crystal & symmetry & system & method & remark & result & expt. \\
\hline
magnesium telluride & F$\bar{4}$3m & Na incorporated on the Mg sublattice, on 1 of 16 sublattice sites & r2SCAN meta-GGA & - & largest single-site spin moment (m$_{max}$) 0.095 μ_B & - \\
strontium nickel molybdate & Fm$\bar{3}$m & - & r2SCAN+rVV10 & - & largest single-site spin moment (m$_{max}$) 1.670 μ_B & Sr2NiMoO6 (I4/m): ordered moment = 1.88 μB (for Ni, at 20 K, by neutron diffraction, on a powder) \\
Bi$_4$V$_2$O$_{11}$ & P$\bar{1}$ & neutral vanadium antisite on the Bi site (site 2 of 2), 34-atom supercell & r2SCAN meta-GGA & doubtful: two programs disagree under PBEsol & largest single-site spin moment (m$_{max}$) 1.573 μ_B & - \\
K$_2$NiO$_2$ & - & (110)-cut slab, around 11 angstroms thick, outermost nickel swapped out for manganese & r2SCAN meta-GGA & - & largest single-site spin moment (m$_{max}$) 4.107 μ_B & - \\
Cs2Mn3Se4 & Ibam & - & DFT-LDA & not the ground state & largest single-site spin moment (m$_{max}$) 4.744 μ_B & - \\
K2FeCuC6N6 & P-1 & - & r2SCAN meta-GGA & - & largest single-site spin moment (m$_{max}$) 0.673 μ_B & - \\
bandylite (H$_4$CuBO$_4$Cl) & - & - & DFT (PBEsol) & - & largest single-site spin moment (m$_{max}$) 0.672 μ_B & - \\
LiUN$_2$(001) & I4$_1$/amd & slab thickness = 5.5 Å & HSE06 hybrid DFT & - & largest single-site spin moment (m$_{max}$) 0.878 μ_B & - \\
NiAsO4 & I41md & - & HSE06 hybrid DFT & - & largest single-site spin moment (m$_{max}$) 1.096 μ_B & - \\
CsAgRuBr$_5$Cl & P1 & - & DFT (PBEsol) & - & largest single-site spin moment (m$_{max}$) 1.145 μ_B; energy relative to the composition-weighted average of CsAgRuCl$_6$ and CsAgRuBr$_6$ in their P312 forms -0.687 meV/atom & - \\
GdPdBi(110) & F$\bar{4}$3m & slab thickness = 4.7 Å & r2SCAN meta-GGA & - & largest single-site spin moment (m$_{max}$) 7.051 μ_B & - \\
Fr2MoOCl5 & I4mm & neutral Cl interstitial, 36-atom cell & DFT (PBEsol) & - & largest single-site spin moment (m$_{max}$) 0.362 μ_B & - \\